Simulation summary

When Eu$_2$H$_3$Cl (P$\bar{3}$m1) is calculated with HISS, the net magnetic moment is 2.33 μB/atom.
When In$_2$GaBP$_4$ (P1) is calculated with HSE06 hybrid DFT, the density is 4.458 g/cm³, the mean distance to the nearest neighbour is 2.221 Å, the lattice constant a is 6.710 Å, the lattice constant b is 6.709 Å and the lattice constant c is 7.689 Å.
We ran PET-OMAD-S (machine-learned potential) on Ta$_4$AuHgC$_2$ (P$\bar{6}$m2) and found that its lowest optical phonon at the zone centre (negative if imaginary) is 46.28 cm⁻¹.
We ran HSE06 hybrid DFT on BaAl2PbO6 (R-3) and found that its lattice constant a is 5.186 Å, its lattice constant c is 18.96 Å, its density is 5.577 g/cm³ and its mean distance to the nearest neighbour is 2.005 Å.
We ran rVV10 on Tl2Te5 (C2/c) and found that its calculated band gap is 0.00 eV.
When O (P42/mnm) (at 4 GPa) is calculated with HSE06+D3, the onset of strong absorption (10 per μm) is 7.870 eV, the reflectance at 589 nm is 3.071 %, the refractive index at 589 nm is 1.425, the extinction coefficient at 589 nm is 0.000, the refractive index at 193 nm is 1.576 and the extinction coefficient at 193 nm is 0.000. In the lab, O2 (solid) at ambient pressure shows a refractive index of 1.25 (4 K).
When Sc3AlN4 (P2/m) (+0.75% biaxial strain in the (100) plane) is calculated with PET-OMAD-S (machine-learned potential), the energy relative to the unstrained cell is 1.612 meV/atom and the mean in-plane stress, positive in tension is 3.311 GPa.
We ran PET-OMat-S (machine-learned potential) on In$_3$Al$_2$N$_3$Sb$_2$ (Imm2) and found that its volume is 20.2 Å³/atom.
We ran r2SCAN meta-GGA on SrGe$_3$Te$_4$ (Pm) and found that its formation energy is -0.49 eV/atom.
When CsMnCoCl$_6$ (P312) is calculated with r2SCAN meta-GGA (remark: doubtful: the run may have ended in a false, metastable or unconverged electronic or spin state), the largest spin moment on one atom is 4.344 μB.
We ran DFT-LDA on SbH$_3$ (Ama2) and found that its volume is 14.7 Å³/atom.
We ran rVV10 on CIN (Pmmn) and found that its hole mass (harmonic mean over directions) is 1.031 m_e, its shear modulus (Hill average) is 6.68 GPa, its Young's modulus (Hill average) is 17.26 GPa and its Poisson's ratio (Hill average) is 0.292.
We ran HSE06 hybrid DFT on NaIn$_2$LaP$_2$ (P$\bar{3}$m1) and found that its density of states within about 0.2 eV of the Fermi level is 0.515 states/eV per atom.
We ran MACE-MPA-0 (machine-learned potential) on Ca$_2$Ni$_6$Cu$_3$Ag (Imm2) (+1.5% uniaxial strain along [001]) and found that its volume is 15.0 Å³/atom.
When CoNi$_2$Sb$_8$ (P$\bar{1}$) is calculated with MACE-MPA-0 (machine-learned potential), the volume is 22.9 Å³/atom.
When CsCa$_2$BiO$_5$ (Immm) is calculated with DFT (PBEsol), the formation energy is -1.98 eV/atom.
We ran SevenNet-l3i5 (machine-learned potential) on CaAuAs (P6$_3$mc) and found that its shear modulus (Hill average) is 19.21 GPa, its Young's modulus (Hill average) is 51.21 GPa, its elastic constant C11 is 116.3 GPa, its elastic constant C12 is 81.15 GPa, its elastic constant C13 is 23.82 GPa and its elastic constant C33 is 48.37 GPa.
When B2 InTe is calculated with GW (G0W0@PBEsol), the mean Fermi velocity is 7.619 10⁵ m/s.
We ran r2SCAN meta-GGA on Sn$_2$TiO$_4$ (P4$_2$/mbc) (+1.5% biaxial strain in the (001) plane) and found that its mean electron effective mass is 1.25 m_e.
We ran r2SCAN meta-GGA on Pb$_6$CdSnSe$_8$ (P2/m) (on the lattice of Pb6CdSnS8) and found that its calculated band gap is 0.00 eV.
We ran DFT (PBEsol) on Li$_2$TlAsS$_4$ (I$\bar{4}$2m) (+1.5% biaxial strain in the (100) plane, other dimensions held) (remark: doubtful) and found that its hole mass (harmonic mean over directions) is 0.731 m_e.
When SrB$_2$O$_3$F$_2$ (P31m) is calculated with WC, the calculated smallest direct gap is 7.321 eV.
We ran PET-OMat-S (machine-learned potential) on wurtzite-kesterite Cu$_2$ZnSiS$_4$ (-1% uniaxial strain along [100]) and found that its volume is 18.3 Å³/atom. In the lab, unstrained Cu2ZnSiS4 (Pmn21) shows a volume of 18.26 Å³/atom (296 K, diffraction).
When WPt$_2$Co (Cmcm) (at 4 GPa) is calculated with PBEsol+DMFT, the largest lasting moment of a d shell in the paramagnet is 0.379 μB, the largest instantaneous moment of a d shell is 1.494 μB and the mass enhancement of the quasiparticles is 1.345.
When B8P6SbAs (Amm2) is calculated with GW (G0W0@r2SCAN), the calculated band gap is 1.80 eV.
When Ta$_2$Si$_5$C$_7$ (R3m) is calculated with PET-OMat-S (machine-learned potential), the bulk modulus is 195 GPa.
When L12 Fe$_3$Ge (spins up-up-down) is calculated with SCAN+rVV10, the density of states within about 0.2 eV of the Fermi level is 0.642 states/eV per atom, the mean Fermi velocity is 3.040 10⁵ m/s, the spin polarisation near the Fermi level is -11.37 % and the largest spin moment on one atom is 2.729 μB. Experimentally, Fe3Ge (Pm-3m) has an ordered moment of 2.2 μB (for Fe, by magnetisation measurements).
We ran MACE-MPA-0 (machine-learned potential) on Zr$_5$B$_4$ (R$\bar{3}$m) and found that its volume is 16.1 Å³/atom.
When AuVTe$_2$ (R$\bar{3}$m) (at 15 GPa) is calculated with r2SCAN meta-GGA (remark: doubtful), the mean Fermi velocity is 2.929 10⁵ m/s.
We ran r2SCAN meta-GGA on NaBaTiBiO6 (F-43m) (-1% biaxial strain in the (001) plane) (remark: doubtful) and found that its mean electron effective mass is 0.35 m_e.
When LuScC3N6 (Cm) is calculated with PET-OMat-S (machine-learned potential) (remark: without LO-TO splitting), the highest zone-center phonon frequency is 2105 cm-1.
When VCr$_2$B$_4$ (Immm) is calculated with MN12-L, the density of states within about 0.2 eV of the Fermi level is 0.515 states/eV per atom.